Calculated properties

compound & space group & system & theory & result & expt. \\
\hline
Ga$_{3}$BN$_{3}$P & P3m1, no. 156 & - & DFT-LDA & calculated direct band gap 0.519 eV & - \\
GaAl$_{3}$N$_{3}$P & Amm2, no. 38 & - & HSE12s & calculated direct band gap 0.338 eV; direction-averaged hole mass m$_{h}$ (harmonic mean) 0.327 mₑ & - \\
Cu$_{2}$TeBr$_{6}$ & R$\bar{3}$, no. 148 & [1$\bar{1}$00] axis strained uniaxially by +2.4% & M05 & calculated direct band gap 3.627 eV & - \\
Sr$_{2}$Li$_{2}$MgO$_{2}$Se$_{2}$ & I4/mmm, no. 139 & - & HSE & calculated direct band gap 4.082 eV & - \\
InGa$_{3}$P$_{3}$As & P3m1, no. 156 & - & r²SCAN & calculated direct band gap 1.070 eV & - \\
fluorine & P6$_{3}$/m, no. 176 & under 1 GPa pressure & CAM-B3LYP & calculated direct band gap 10.24 eV & - \\
Mg3Zn2S3Se2 & R3m & at 2 GPa & CAM-B3LYP & calculated direct band gap 5.941 eV & - \\
Al2AsSb & R3m & -1% uniaxial strain along [11-20] & CAM-B3LYP & calculated direct band gap 3.778 eV & - \\
vacancy-ordered double perovskite cesium hafnium bromide & Fm$\bar{3}$m, no. 225 & - & HSE & calculated direct band gap 4.519 eV & - \\
Hf$_{2}$TiSnC$_{4}$ & P3m1, no. 156 & - & HSE & calculated direct band gap 1.938 eV & - \\
BiAlF$_{6}$ & R$\bar{3}$, no. 148 & lattice fixed to that of BiGaF$_{6}$ & DD-RSH-CAM & calculated direct band gap 10.32 eV & - \\
MgZn$_{3}$S$_{2}$Te$_{2}$ & R3m, no. 160 & lattice fixed to that of CdZn$_{3}$S$_{2}$Te$_{2}$ & GGA-PBEsol & calculated direct band gap 0.383 eV & - \\
calcium telluride & P6$_{3}$/mmc, no. 194 & - & HISS & calculated direct band gap 3.305 eV & - \\
scheelite-type lutetium orthovanadate & - & +1% equibiaxial strain in (110) & optB88-vdW & calculated direct band gap 2.527 eV & unstrained LuVO4 (I41/amd): band gap = 3.79 eV (normal-incidence reflectance maximum) \\
Ag$_{2}$CdSnSe$_{4}$ & I$\bar{4}$2m, no. 121 & +3% equibiaxial strain in (110) & HSE & calculated direct band gap 0.650 eV; strain energy per atom 11.33 meV per atom; average in-plane stress (tensile positive) 2.188 GPa & - \\
cinnabar (mercuric sulfide) & - & [0001] axis strained uniaxially by -0.75% & r2SCAN+D3(BJ) & calculated direct band gap 1.724 eV & unstrained HgS (cinnabar (alpha), P3121): band gap = 2.1 eV (direct) \\
GaAlS3 & Cc & +1% uniaxial strain along [001] & HSE & calculated direct band gap 3.338 eV & - \\
Li$_{2}$GeSeTe & P2$_{1}$/m, no. 11 & - & vdW-DF-cx & calculated direct band gap 1.156 eV & - \\
Ga2Al2P3Sb & C2 & at 6 GPa & DD-RSH-CAM & calculated direct band gap 1.694 eV & - \\
BaSr$_{2}$CaSe$_{4}$ & P2/m, no. 10 & - & AM05 & calculated direct band gap 1.980 eV & - \\
Rb2KAu3Bi2 & R-3m & at 1 GPa & DFT-LDA & calculated direct band gap 0.870 eV & - \\
CsAg$_{2}$F$_{3}$ & Immm, no. 71 & - & DD-r2SCANH & calculated direct band gap 5.190 eV & - \\
AgTlGeF$_{6}$ & P312, no. 149 & -3% equibiaxial strain in (0001) & DD-r2SCANH & calculated direct band gap 7.867 eV & - \\
silver aluminum oxide & P6$_{3}$/mmc, no. 194 & - & M06-2X & calculated direct band gap 7.723 eV & - \\
SrAl$_{2}$Te$_{4}$ & I422, no. 97 & -0.75% equibiaxial strain in (001) & HSE & calculated direct band gap 2.314 eV & - \\
Sr2PbO4 & I4/mmm & on the lattice of Sr2GeO4 & r²SCAN & calculated direct band gap 3.823 eV & unstrained Sr2PbO4 (orthorhombic Pbam): band gap = 1.75 eV (powder, 300 K, UV-Vis diffuse reflectance) \\
NaLaTe2 & R-3m & - & WC & calculated direct band gap 2.119 eV & - \\
γ′-gallium(II) selenide & R$\bar{3}$m, no. 166 & - & LDA+SOC & calculated direct band gap 0.636 eV & GaSe (phase not stated): smallest direct gap = 2.13 eV (single crystal, 10 K, direct, at zone centre, n=1 exciton energy plus binding energy, excitonic reflection spectrum) \\
RaPbTeO$_{6}$ & P312, no. 149 & - & GGA-PBEsol & calculated direct band gap 1.800 eV & - \\
Zn2GaPN4 & I-4 & - & DFT-LDA & calculated direct band gap 3.192 eV & - \\
SnPtS$_{2}$TeSe & C2/m, no. 12 & [010] axis strained uniaxially by -1.2% & r2SCAN+D3(BJ)-ATM+SOC & calculated direct band gap 1.036 eV & - \\
GaAl$_{2}$BAs$_{4}$ & P3m1, no. 156 & lattice fixed to that of GaAl$_{2}$BP$_{4}$ & GGA-PBEsol & calculated direct band gap 0.259 eV & - \\